DFT results

| Formula | Space group | Case | experimental value | Functional | Remark | Volume [Å³ per atom] |
|---|---|---|---|---|---|---|
| SrPdAu₄ | P-6m2, hexagonal | - | - | DFT-PBEsol | - | 20.1 |
| Ti2Pd3Pt3 | R-3m | 1 + 1 superlattice | - | DFT (r2SCAN) | - | 14.9 |
| Rb2InGaAs2H2 | P3m1 | 3 + 3 superlattice | - | hybrid DFT (HSE06) | - | 25.0 |
| MoWAg₂CuAl₃ | Pm, monoclinic | SL with (m, n) = (2, 2) | - | hybrid DFT (HSE06) | - | 15.2 |
| In₂Ga₂AsPSb₂ | P2, monoclinic | SL with (m, n) = (2, 2) | - | DFT-PBEsol | - | 27.6 |
| SrAuSnPb | Amm2, orthorhombic | SL with (m, n) = (1, 1) | - | N12 | doubtful: it relaxed to a cell whose proportions differ from the given one's by over 8% | 28.6 |
| alpha-MoB2 | P6/mmm | - | volume = 8.36 Å³/atom (diffraction) | DFT-PBEsol | - | 8.6 |
| 1T-NbS₂ | P-3m1, trigonal | - | - | r2SCAN+D3(BJ) | - | 19.3 |